Computed values

At the HSE level, hexagonal VCuNi in P$\bar{6}$m2 (lattice fixed to that of VPtNi) (remark: doubtful) shows a total magnetic moment per atom of 0.26 Bohr magnetons per atom.
According to r²SCAN, ZrVN2 in Pmma has a total magnetic moment per atom of 0.31 Bohr magnetons per atom.
At the optB86b-vdW level, MnFe2Si in Fm-3m (+2.4% shear strain between [110] and [001]) shows a total magnetic moment per atom of 0.75 Bohr magnetons per atom. In experiments on unstrained MnFe2Si (Fm-3m), the saturation moment per atom is 0.625 μB (isothermal magnetization at 100 K).
According to HISS, ZnVAlO4 in Imma has a total magnetic moment per atom of 0.29 Bohr magnetons per atom.
According to r²SCAN, tetragonal MgCu$_{2}$VTe$_{4}$ in I$\bar{4}$2m (lattice fixed to that of MgCu$_{2}$SnTe$_{4}$) has a total magnetic moment per atom of 0.13 Bohr magnetons per atom.
At the AM05 level, monoclinic MnCoP$_{4}$ in P2/m shows a total magnetic moment per atom of 0.11 Bohr magnetons per atom.
At the vdW-DF2 level, tetragonal Rb$_{2}$RuClBr$_{5}$ in I4mm shows a total magnetic moment per atom of 0.22 Bohr magnetons per atom.
At the LDA level, MnPd2Ga in Fm-3m shows a total magnetic moment per atom of 0.97 Bohr magnetons per atom.
According to r²SCAN, tetragonal MnNi$_{2}$CuN in P4/mmm (remark: not the ground state) has a total magnetic moment per atom of 0.84 Bohr magnetons per atom.
At the HSE level, monoclinic NiPt$_{4}$ in C2/m shows a total magnetic moment per atom of 0.57 Bohr magnetons per atom.
According to HSE, XA-type Mn$_{2}$FeAl has a total magnetic moment per atom of 2.81 Bohr magnetons per atom.
According to vdW-DF-C09, Ca5VO6 in C2/m (-2% uniaxial strain along [010]) (remark: not the ground state) has a total magnetic moment per atom of 0.25 Bohr magnetons per atom.